Simulation summary

When PbTiSr2O6 (P4/mmm, No. 123) is calculated with PBEsol0, the calculated band gap is 2.07 eV.
We ran DFT (PBE) on cubic AlF3 (remark: doubtful) and found that its hole effective mass mh* harmonically averaged over directions is 2.321 m0.
We ran WC on Co3Pd2PtSi3 (Amm2, No. 38) and found that its N(E) within ~0.2 eV of EF is 0.879 states/eV per atom, its DOS spin polarization near EF is -41.04 % and its max. atomic spin moment ms is 0.536 μB.
We ran DFT (PBEsol) on PbSi6C5Ge2 (R3m, No. 160) and found that its N(E) within ~0.4 eV of EF is 0.147 states/eV per atom.
We ran DFT-LDA on GeSi3 (P3m1, No. 156) (-1.5% biaxial strain in the (0001) plane) and found that its ΔE vs. the undeformed cell is 6.475 meV atom⁻¹ and its average of the two in-plane principal stresses (tension taken as positive) is -3.490 GPa.
When Sr6Ru2ZnO12 (C2/m) (-1.2% biaxial strain in the (001) plane) is calculated with DFT (PBEsol), the maximum distance from Sr to its first-shell neighbors is 2.852 angstrom and the (001) out-of-plane strain is 0.980 %.
We ran DFT (PBEsol) on wurtzite InAs (P63mc) and found that its V/N is 28.8 Å3/atom. In experiments on InAs (F-43m), the volume is 27.79 Å³/atom (diffraction).
When Ga3AlSbAs3 (Pm) is calculated with DFT (PBEsol), the mean distance d_avg of the 4 nearest atoms from the Sb site is 2.608 angstrom.
We ran RPBE+D3 on a nanosheet of BiSb3Te6 (+1% biaxial strain in its plane) and found that its E_vac − E_VBM is 4.88 eV.
We ran DFT (PBEsol) on ScAlO3 (Cm) and found that its lowest zone-centre optic mode frequency (negative when imaginary) is 22.81 cm-1, its average ε∞ is 4.062 and its static refractive index n(0) averaged over directions is 2.015.
We ran DFT (PBE) on β-Sn (I41/amd) (-2.4% uniaxial strain along [110]) and found that its calculated band gap is 0.00 eV. Measurements on unstrained Sn (I41/amd) find a band gap of 0 eV (a metal, no gap).
We ran DFT (PBE) on V2PBr (Amm2, No. 38) and found that its magnetic moment is 0.00 μB/atom.
When Mo4S3Se5 (Pm, No. 6) (+1% uniaxial strain along [100]) is calculated with PBE+D3(BJ), the unit-cell parameter a is 5.640 angstrom, the lattice parameter b is 3.221 angstrom, the unit cell dimension c is 12.55 angstrom, the volumetric mass density is 6.371 g/cm³, the ⟨dNN⟩ is 2.455 angstrom and the shortest S–X distance (X in the first shell) is 2.403 angstrom.
We ran MACE-MPA-0 (machine-learned potential) on BiAlZr2Te2 (P-4m2, No. 115) and found that its lowest zone-centre optic mode frequency (negative when imaginary) is 69.28 cm-1.
When RuPbGeTaO6 (F-43m, No. 216) is calculated with PET-OMat-S (machine-learned potential) (remark: without LO-TO splitting), the highest-frequency Γ mode without LO–TO splitting is 787 cm-1.
We ran WC on Ga3In2PSb4 (R3m, No. 160) (-1% biaxial strain in the (10-10) plane) (remark: doubtful: the k-mesh, or the interpolation on it, may be too coarse) and found that its N(E) within ~0.2 eV of EF is 0.078 states/eV per atom.
When GaAlSc4N6 (P4/nmm, No. 129) (+1.5% biaxial strain in the (100) plane) is calculated with PET-OMAD-S (machine-learned potential), the ΔE vs. the undeformed cell is 6.870 meV atom⁻¹ and the average of the two in-plane principal stresses (tension taken as positive) is 6.895 GPa.
When RuLaSr2O6 (R-3, No. 148) (-1.5% biaxial strain in the (11-20) plane) is calculated with DFT (PBE), the max. atomic spin moment ms is 1.544 μB, the ΔE vs. the undeformed cell is 4.274 meV atom⁻¹ and the average of the two in-plane principal stresses (tension taken as positive) is -2.993 GPa.
When δ-GaSe (-2.4% biaxial strain in the (0001) plane) is calculated with r2SCAN+D3(BJ)-ATM, the V/N is 23.9 Å3/atom. When unstrained GaSe (P63mc) is measured, the volume is 24.41 Å³/atom (diffraction).
We ran HSE06@PBE on Zn2SnGeO6 (R3) and found that its calculated direct band gap is 3.278 eV.
When NbTa3C3Si (Immm, No. 71) is calculated with PET-OMAD-S (machine-learned potential), the formation energy per atom is -0.26 eV atom⁻¹.
When CdZnSeTe (P3m1) is calculated with DFT (PBE), the formation energy per atom is -0.55 eV atom⁻¹.
When Sn2GeSiO8 (Cmm2) is calculated with DFT (PBEsol), the unit-cell parameter a is 6.407 angstrom, the lattice parameter b is 6.424 angstrom, the unit cell dimension c is 6.022 angstrom, the volumetric mass density is 6.245 g/cm³ and the ⟨dNN⟩ is 1.878 angstrom.
We ran DFT (PBE) on Ti2SrBaO6 (Amm2, No. 38) (+0.75% uniaxial strain along [001]) and found that its V/N is 13.0 Å3/atom.
When WTiHfN3 (P3m1, No. 156) is calculated with PET-MAD-S 1.6 (machine-learned potential) (remark: doubtful: it relaxed to a cell whose proportions differ from the given one's by over 8%), the formation energy per atom is -1.25 eV atom⁻¹.
We ran DFT (PBE) on AgMn2Te4 (Fd-3m, No. 227) and found that its magnetic moment is 0.99 μB/atom.
When Mo4TaTi (Amm2, No. 38) is calculated with DFT (PBEsol), the N(E) within ~0.2 eV of EF is 0.650 states/eV per atom.
When Al4N3P (Pm, No. 6) is calculated with DFT (PBE), the hole effective mass mh* harmonically averaged over directions is 0.401 m0, the arithmetic mean of the Voigt and Reuss shear moduli is 83.21 GPa and the Hill-averaged Young's modulus is 210.0 GPa.
We ran GFN1-xTB (tight binding) on MoWSe4 (P-6m2, No. 187) (-1% biaxial strain in the (0001) plane) (remark: doubtful: it relaxed to a cell whose proportions differ from the given one's by over 8%) and found that its calculated band gap is 1.14 eV. Experimentally, Mo0.5W0.5Se2 (monolayer, P63/mmc) has an optical gap of 1.63 eV (monolayer, 12 K, photoluminescence).
We ran DFT (PBE) on LuTaO4 (I-4m2) (remark: without LO-TO splitting) and found that its highest-frequency Γ mode without LO–TO splitting is 688 cm-1.
We ran PET-OMat-S (machine-learned potential) on Ni5Pt2Fe3 (C2/m, No. 12) and found that its arithmetic mean of the Voigt and Reuss shear moduli is 110.7 GPa, its Hill-averaged Young's modulus is 290.6 GPa, its VRH Poisson's ratio is 0.313, its longitudinal sound velocity vl (polycrystalline) is 5.794 km s⁻¹, its speed of sound (shear waves, polycrystal) is 3.022 km s⁻¹ and its θD from elastic constants is 443.9 K.
When VTaO5 (Pmc21, No. 26) is calculated with DFT (PBEsol) (remark: doubtful: it relaxed to a cell whose proportions differ from the given one's by over 8%), the formation energy per atom is -2.45 eV atom⁻¹.